DFT results

When tetragonal Se<sub>2</sub>SnSr (P4/mmm) is calculated with DFT-r2SCAN, the E<sub>g</sub> (r2SCAN, no SOC) is 0.15 eV.
We ran DFT-r2SCAN on orthorhombic Cu<sub>2</sub>S<sub>3</sub>Si (Cmc2<sub>1</sub>) and found that its ∂E<sub>g</sub>/∂p is 7.7 meV/GPa, its theoretical derivative of the band gap with respect to ln V is -0.68 eV, its theoretical logarithmic volume derivative of the minimum direct bandgap is -1.41 eV and its bulk modulus of elasticity is 88.2 GPa.
When tetragonal Fe<sub>2</sub>NNiPd (P4/mmm) is calculated with DFT-r2SCAN, the mean atoms-in-molecules (AIM) basin volume for Fe is 9.9 Å³, the mean atoms-in-molecules (AIM) basin volume for Ni is 10.4 Å³, the mean atoms-in-molecules (AIM) basin volume for Pd is 17.6 Å³ and the mean atoms-in-molecules (AIM) basin volume for N is 8.4 Å³.
We ran DFT-r2SCAN on calcite-type zinc(II) carbonate and found that its energy separation between the two highest valence bands is 0.37 eV.
When tetragonal Ag<sub>2</sub>InMg (P4/mmm) is calculated with DFT-r2SCAN, the unscreened Drude plasma energy is 7.28 eV, the unscreened plasma energy (minimum over polarisation directions) is 6.56 eV, the lowest bulk plasmon energy is 9.33 eV, the plasmonic quality factor −ε<sub>1</sub>/ε<sub>2</sub> at 633 nm is 0.57, the total solar absorptance of an opaque surface is 23 % and the T<sub>lum</sub> (film thickness 10 nm) is 17 %.
When Ti3Co2Zn3 (P-62m) is calculated with DFT-r2SCAN, the magnetic moment per atom is 0.00 Bohr magnetons per atom.
We ran DFT-r2SCAN on monoclinic chromium diantimonide (C2/c) and found that its shear elastic modulus is 25.6 GPa, its Young's modulus (Y) is 65.4 GPa, its Poisson coefficient is 0.28, its D<sub>calc</sub> is 6.42 g/cc, its bulk modulus of elasticity is 43.3 GPa and its universal anisotropy is 1.4. When CrSb2 (I4/mcm) is measured, the bulk modulus is 77 GPa (synchrotron powder XRD in a diamond anvil cell). When CrSb2 (loellingite, Pnnm) is measured, the density is 7.25 g/cm³ (80 K).
We ran r²SCAN+rVV10 on monoclinic HfK<sub>2</sub>Pu<sub>2</sub>Te<sub>6</sub> (C2/m) and found that its electric field gradient V<sub>zz</sub> at K is -0.81 ×10²¹ V/m², its potassium electric field gradient (EFG) asymmetry parameter is 0.21, its magnitude of the K quadrupole coupling constant is 1.18 MHz, its highest zero-field quadrupole resonance frequency of the K nuclei is 0.594 MHz, its electric field gradient V<sub>zz</sub> at Hf is 3.42 ×10²¹ V/m² and its hafnium electric field gradient (EFG) asymmetry parameter is 0.98.
When tetragonal CoMn<sub>2</sub>Rh<sub>9</sub> (P4/mmm) is calculated with DFT-r2SCAN (remark: metallic, and in good metals electrons carry most of the heat), the bulk-to-shear modulus ratio is 1.87, the longitudinal acoustic velocity is 5.89 km/s, the transverse sound velocity is 3.29 km/s, the mean sound speed is 3.66 km/s, the T<sub>D</sub> is 457 K and the theoretical minimum κ<sub>L</sub> is 1.2 W/m-K.
We ran DFT-r2SCAN on tetragonal AlAu<sub>4</sub>Sc<sub>5</sub> (P4/mmm) and found that its ρ × λ (worst axis) is 18.6 ×10⁻¹⁶ Ω m².
When tetragonal CuFeKS<sub>2</sub> (I-4m2) is calculated with DFT-r2SCAN, the atomic volume is 19.8 Å^3/atom.
When tetragonal Al<sub>7</sub>Ba<sub>2</sub>Ge (P-4m2) is calculated with DFT-r2SCAN, the number of 5p electrons per barium atom in filled states is 5.9, the barycentre of the filled part of the Ba 5p band referenced to the Fermi energy is -13.76 eV, the number of 3p electrons per aluminum atom in filled states is 2.3, the barycentre of the filled part of the Al 3p band referenced to the Fermi energy is -3.02 eV, the number of 4s electrons per germanium atom in filled states is 1.5 and the barycentre of the filled part of the Ge 4s band referenced to the Fermi energy is -8.34 eV.
We ran DFT-r2SCAN on LaAgAu2 (Fm-3m) and found that its number of 5d electrons per lanthanum atom in filled states is 2.4, its barycentre of the filled part of the La 5d band referenced to the Fermi energy is -3.10 eV, its number of 4f electrons per lanthanum atom in filled states is 0.2, its barycentre of the filled part of the La 4f band referenced to the Fermi energy is -3.02 eV, its number of 4d electrons per silver atom in filled states is 9.8 and its barycentre of the filled part of the Ag 4d band referenced to the Fermi energy is -4.61 eV.
We ran DFT-r2SCAN on cubic Al<sub>2</sub>CRhTa<sub>3</sub> (Fd-3m) and found that its shear elastic modulus is 159 GPa, its Young's modulus (Y) is 389 GPa, its Poisson coefficient is 0.22, its D<sub>calc</sub> is 11.9 g/cc, its bulk modulus of elasticity is 234 GPa and its universal anisotropy is 0.00.
When orthorhombic N<sub>2</sub>SeSr<sub>4</sub> (Cmcm) is calculated with DFT-r2SCAN, the stiffness matrix element C<sub>11</sub> is 108 GPa, the stiffness matrix element C<sub>12</sub> is 25.8 GPa, the stiffness matrix element C<sub>13</sub> is 29.7 GPa, the stiffness matrix element C<sub>22</sub> is 90.4 GPa, the stiffness matrix element C<sub>23</sub> is 42.7 GPa and the stiffness matrix element C<sub>33</sub> is 88.0 GPa.
When monoclinic diarsenic trioxide (P2<sub>1</sub>) is calculated with r²SCAN+rVV10, the energy above hull (E<sub>hull</sub>) is 11 meV/atom, the E<sub>coh</sub> is 4.22 eV/atom and the D<sub>calc</sub> is 4.12 g/cc. Experiment gives As2O3 (arsenolite, Fd-3m) a density of 3.865 g/cm³ (X-ray density). Experiment gives As2O3 (phase not stated) a cohesive energy of 4.16 eV per atom (heats of formation).
We ran GW (G₀W₀@r²SCAN) on monoclinic elemental silicon (C2/m) and found that its theoretical bandgap energy is 0.94 eV. As measured, Si (diamond cubic, Fd-3m) has a band gap of 1.12 eV (300 K, absorptance spectroscopy with Tauc analysis).
We ran DFT-HSE06 on AgAlTe2 (Pmn21) and found that its theoretical bandgap energy is 0.68 eV. When AgAlTe2 (I-42d) is measured, the band gap is 2.35 eV.
When tetragonal NiPdSb<sub>2</sub>Sr (P4/nmm) is calculated with DFT-r2SCAN, the L* value is 71, the colour parameter a* is 1, the b* (CIELAB color) is 12 and the C* (CIELAB color) is 13.
We ran DFT-r2SCAN on monoclinic FeGeS (P2<sub>1</sub>/c) and found that its K<sub>0</sub> is 141 GPa.
When orthorhombic Ba<sub>3</sub>P<sub>4</sub>Ta (Pnma) is calculated with r²SCAN+rVV10, the D<sub>calc</sub> is 5.16 g/cc.
When hexagonal AuCa<sub>3</sub>In<sub>3</sub>Sn<sub>2</sub> (P-62m) is calculated with DFT-r2SCAN, the K<sub>0</sub> is 52 GPa.
We ran DFT-r2SCAN on ScFeCo2Sb2 (Pmn21) and found that its PDOS(E<sub>F</sub>) of scandium 3d orbitals per eV per atom of Sc is 0.17, its PDOS(E<sub>F</sub>) of iron 3d orbitals per eV per atom of Fe is 0.11, its PDOS(E<sub>F</sub>) of cobalt 3d orbitals per eV per atom of Co is 0.43, its PDOS(E<sub>F</sub>) of antimony 5s orbitals per eV per atom of Sb is 0.013 and its PDOS(E<sub>F</sub>) of antimony 5p orbitals per eV per atom of Sb is 0.17.
We ran DFT-r2SCAN on Li2PaCoH8 (P2/m) and found that its site-projected magnetic moment of Pa is 0.97 μB and its site-projected magnetic moment of Co is 0.52 μB.
When trigonal LaO<sub>6</sub>TeTi (P-31c) is calculated with DFT-r2SCAN, the Ti-projected spin moment magnitude from a calculation with spin-orbit coupling is 0.20 μB.
When VPt9Al2 (P4/mmm) is calculated with DFT-r2SCAN, the plasma frequency is 3.80 eV, the RMS Fermi velocity is 3.57 ×10⁵ m/s, the interconnect figure of merit ρλ is 13.3 ×10⁻¹⁶ Ω m², the lowest plasma frequency ω<sub>p</sub> is 3.36 eV, the Drude plasma energy (maximum over directions) is 4.01 eV and the resistivity scaling figure of merit ρλ for the best axis is 11.9 ×10⁻¹⁶ Ω m².
We ran DFT-r2SCAN on monoclinic GaIn<sub>5</sub>Zn (C2/c) and found that its Re(ε) at 633 nm is -42 and its imaginary part of the dielectric function at 633 nm is 17.
When monoclinic InLi<sub>2</sub>O<sub>4</sub>Sc (P2/m) is calculated with DFT-r2SCAN, the m*<sub>h</sub> (∥ [10−1]) is 1.7 m_e, the m*<sub>h</sub> (∥ [101]) is 2.4 m_e and the hole effective mass along the b axis is 2.7 m_e.
We ran DFT-r2SCAN on monoclinic Al<sub>2</sub>AuZr<sub>2</sub> (C2/m) and found that its Au–Al nearest-neighbor distance is 2.50 Å and its Zr–Al nearest-neighbor distance is 2.85 Å.
When orthorhombic B<sub>4</sub>CaCo (Pbam) is calculated with DFT-r2SCAN, the plasma frequency is 1.90 eV, the RMS Fermi velocity is 3.20 ×10⁵ m/s, the interconnect figure of merit ρλ is 45.0 ×10⁻¹⁶ Ω m², the lowest plasma frequency ω<sub>p</sub> is 1.61 eV, the Drude plasma energy (maximum over directions) is 2.15 eV and the resistivity scaling figure of merit ρλ for the best axis is 37.7 ×10⁻¹⁶ Ω m².
When monoclinic Ga<sub>8</sub>La<sub>3</sub>Pt<sub>3</sub> (C2/m) is calculated with DFT-r2SCAN, the plasma frequency is 3.02 eV, the RMS Fermi velocity is 4.22 ×10⁵ m/s, the interconnect figure of merit ρλ is 24.9 ×10⁻¹⁶ Ω m², the lowest plasma frequency ω<sub>p</sub> is 2.29 eV, the Drude plasma energy (maximum over directions) is 3.88 eV and the resistivity scaling figure of merit ρλ for the best axis is 14.3 ×10⁻¹⁶ Ω m².
We ran DFT-r2SCAN on YCo4Ge6 (I-42m) and found that its L* value is 77, its colour parameter a* is -1, its b* (CIELAB color) is 2 and its C* (CIELAB color) is 2.